First-principles data

Formula	Symmetry	Case	expt.	Functional	Remark	ΔHf [eV per atom]
InAg	Pm-3m	-	-	optB88-vdW	-	0.1
NiFeNb2S2	Pm	-	-	PET-OMat-S (machine-learned potential)	doubtful: it relaxed to a cell whose proportions differ from the given one's by over 8%	-0.4
Cr2TiBa3O9	P63/mmc	-	-	PBE+U	-	-2.9
AgInBr2	R3m	-	-	PET-MAD-S 1.6 (machine-learned potential)	-	-0.6
thallium lead iodide	Pm-3m	-	-	DFT (PBE)	-	-0.6
copper indium oxide	Pna21	-	-	SevenNet-0 (machine-learned potential)	-	-0.9
MgGeSi2P4	I-4	-	-	PET-OMat-S (machine-learned potential)	-	-0.2
Si5CGe4	Imm2	-	-	MACE-MPA-0 (machine-learned potential)	-	0.2
ordered MgTe0.25Se0.75	P-43m	-	-	DFT (r2SCAN)	-	-1.3
FeCu	P-6m2	-	FeCu (alloy, Fm-3m): formation enthalpy = 25.99 kJ/mol (DSC heat of decomposition into Fe and Cu)	DFT (PBEsol)	-	0.2
LiMg2Ge	F-43m	-	-	PET-OMat-S (machine-learned potential)	-	-0.1
scandium niobate	I-4m2	-	-	DFT (PBEsol)	-	-3.2
HfSnS4	Cmmm	-	-	DFT (PBE)	-	-0.8
cubic PZO	-	starting from the Pm-3m structure	-	DFT (LDA)	doubtful: it includes the strain energy of another functional's geometry	-2.7
WC-type NbN	P-6m2	-	NbN (phase not stated): formation enthalpy = -236.4 kJ/mol, or -1.225 eV/atom (298.15 K)	DFT (LDA)	doubtful: it includes the strain energy of another functional's geometry	-1.6
LiAgTe	Pnma	-	-	DFT (LDA)	doubtful: it includes the strain energy of another functional's geometry	-0.4
Mo3ReS5Se3	P3m1	-	-	PET-OMat-S (machine-learned potential)	doubtful: it includes the strain energy of another functional's geometry	-0.6
TaSiC2	P3m1	P3m1 order with 25% unlike pairs	-	DFT (PBEsol)	-	0.0
lithium indium selenide	P-4m2	-	-	optB88-vdW	-	-0.9
ferroselite (iron diselenide)	-	-	formation enthalpy = -108.7 kJ/mol, or -0.3755 eV/atom (powder, 298.15 K, assessed thermochemical data)	PET-OMat-S (machine-learned potential)	doubtful: it includes the strain energy of another functional's geometry	-0.4
VCaSrO4	I4mm	-	-	DFT (PBEsol)	doubtful: it includes the strain energy of another functional's geometry	-3.0
CrZrHfN3	I4mm	-	-	DFT (PBEsol)	-	-1.5
TiAlPbLaO6	F-43m	-	-	MACE-MPA-0 (machine-learned potential)	-	-2.9
tin monoselenide	P63/mmc	-	SnSe (SOL-B): formation enthalpy = -22.6 kcal/mol (298 K)	DFT (LDA)	-	-0.4